{"formula": "alpha-lead(II) oxide", "sg": "P4/nmm, tetragonal", "measured": "volume 19.63 Å³/atom (78 K, diffraction)", "xc": "r2SCAN+rVV10", "volume [Å^3/atom]": 19.9}
{"formula": "AsIn₂Sb", "sg": "P3m1, trigonal", "xc": "PBEsol", "volume [Å^3/atom]": 31.3}
{"formula": "HfRe₃VZr", "sg": "P6₃mc, hexagonal", "xc": "PBEsol", "volume [Å^3/atom]": 16.7}
{"formula": "zinc-blende CdS", "sg": "F-43m", "case": "+1% biaxial strain in the (001) plane", "measured": "unstrained CdS (F-43m): volume 24.81 Å³/atom (diffraction)", "xc": "LDA", "volume [Å^3/atom]": 24.2}